Stillinger-Weber (force field) gives CdHgSe₂ (P3m1, #156) (remark: without LO-TO splitting) a highest zone-center phonon frequency of 249 cm⁻¹.

RPBE+D3 gives MgHgI₄ (P4̄m2, #115) ((001) biaxial strain, ε = +1.5%) (remark: without LO-TO splitting) a highest zone-center phonon frequency of 288 cm⁻¹.

SevenNet-l3i5 (machine-learned potential) predicts that Cu₂WO₄ (Fd3̄m, #227) (remark: without LO-TO splitting) has a highest zone-center phonon frequency of 824 cm⁻¹.

PBEsol gives CuZn₂GaS₄ (I4̄2m, #121) (remark: without LO-TO splitting) a highest zone-center phonon frequency of 350 cm⁻¹.

PBEsol gives Cd₂SeTe (P4̄m2, #115) ((001) biaxial strain, ε = -0.8%) (remark: without LO-TO splitting) a highest zone-center phonon frequency of 170 cm⁻¹.

PET-OMAD-S (machine-learned potential) gives TaW (Cmmm, #65) (+3% strain along [100], no Poisson relaxation) (remark: without LO-TO splitting) a highest zone-center phonon frequency of 183 cm⁻¹.

LAK predicts that SiGe (R3̄m, #166) (remark: without LO-TO splitting) has a highest zone-center phonon frequency of 486 cm⁻¹. When Si0.5Ge0.5 (diamond-type random alloy, Fd-3m) is measured, the highest zone-centre phonon is 490 cm⁻¹ (film, 300 K, Raman scattering).

PBE gives wurtzite InSb (P6₃mc, #186) (remark: without LO-TO splitting) a highest zone-center phonon frequency of 168 cm⁻¹. Experimentally, InSb (zinc blende, F-43m) has a highest zone-centre phonon of 180 cm⁻¹ (Raman spectroscopy).

PBEsol predicts that Ta₂NbC₃ (I4/mmm, #139) (remark: without LO-TO splitting) has a highest zone-center phonon frequency of 630 cm⁻¹.

PBE gives Ti3AlC (Pm-3m) (remark: without LO-TO splitting) a highest zone-center phonon frequency of 684 cm⁻¹.

rigid-ion Morse (force field) predicts that ZnSnO₃ (Cm, #8) (remark: doubtful: it relaxed to a cell whose proportions differ from the given one's by over 8%; without LO-TO splitting) has a highest zone-center phonon frequency of 840 cm⁻¹.

PBEsol gives ScAlN₂ (C2/m, #12) ((001) biaxial strain, ε = +1%) (remark: without LO-TO splitting) a highest zone-center phonon frequency of 707 cm⁻¹.